Computed values

Sn2GeCSi8 in Cm, #8 by PBE → electronic DOS in a window of about ±0.4 eV centered on the Fermi energy 0.097 states/eV per atom
ordered Al0.2Ga0.8As in I-4, #82, S(As) center (next to 4 Ga), site fraction 1/15 by r2SCAN → cell parameter a 8.978 Å, length of lattice vector c 5.685 Å, average distance from the impurity site to the 4 nearest atoms 2.477 Å, change in cell volume per atom 0.603 %
low cristobalite (silica), V(Si)⁰ center, 24-site supercell by PBEsol → average outward displacement of the defect's nearest neighbors -0.212 Å, maximum atomic displacement in the host lattice 0.572 Å
MnPt3, (111) thin film, ~9 Å thick, outermost Mn replaced by Mo by PBEsol → average nearest-neighbor distance ⟨dNN⟩ 2.658 Å, thickness excluding van der Waals radii 6.825 Å, distance from a substituted site to the nearest host atom in the film 2.624 Å
Sn3SSe5 in Cm, #8, nanosheet, 1L by HSE06@PBE → calculated electronic band gap 1.49 eV [experimental value: bulk Sn3SSe5 (alloy, P-3m1): optical gap 1.41 eV (300 K, piezoreflectance)]
LaNO4 in I4_1/amd, #141, (110) slab, 7.5-Å-thick slab by PBE → valence band maximum below the vacuum level 6.07 eV
ordered BiSbS0.5Te2Se0.5 in Cm, #8 by PBE+D3(BJ) → cell volume per atom 30.1 Å^3/atom
HgZn2SeTe2 in Cm, #8, Se(Hg)⁰ center, (10-10) biaxial strain ε = +4.5% (indexed on the ordered crystal's axes), 24 atoms per cell by PBEsol → average outward displacement of the defect's nearest neighbors -0.003 Å, maximum atomic displacement in the host lattice 0.264 Å